compound	symmetry	lab value	functional	remark	computed electronic band gap [eV]
BaTeO<sub>6</sub>S	#19	-	DFT-r2SCAN	-	4.29
Ge	#88	-	DFT-HSE06	-	0.00
ZrTi2NbVN5	R3m	-	DFT-r2SCAN	-	0.00
MgMoF8	P21	-	r2SCAN+rVV10	-	1.09
W<sub>3</sub>O<sub>5</sub>	#12	-	DFT-r2SCAN	-	0.00
Ga<sub>4</sub>Mg<sub>4</sub>AgK<sub>2</sub>NOF<sub>24</sub>	#6	-	DFT-HSE06	-	2.77
SrB<sub>4</sub>O<sub>7</sub>	#62	SrB4O7 (orthorhombic Pmn21): optical gap = 10.33 eV (optical absorption edge)	DFT-HSE06	-	8.80
pyrochlore V<sub>2</sub>Y<sub>2</sub>O<sub>7</sub>	-	-	r2SCAN+U	-	0.48
V<sub>3</sub>MgLi<sub>6</sub>O<sub>3</sub>H<sub>6</sub>F<sub>23</sub>	#146	-	DFT-HSE06	-	5.89
Au<sub>2</sub>BaS<sub>2</sub>	#141	optical gap = 2.49 eV (at an unstated temperature)	DFT-HSE06	-	2.56
Ag2CuF6	P2/m	-	DFT-r2SCAN	-	0.31
Zn<sub>3</sub>Ag<sub>2</sub>SiAs<sub>4</sub>	#51	-	DFT-r2SCAN	-	0.00
HfNiNd<sub>2</sub>As<sub>2</sub>F<sub>4</sub>	#156	-	DFT-HSE06	4f levels left out	0.83
LuOCl	#129	-	G0W0 with spin-orbit coupling	-	7.17
TaSi	#63	-	DFT-r2SCAN	-	0.00
MgB<sub>4</sub>N<sub>4</sub>	#164	-	DFT-r2SCAN	-	2.62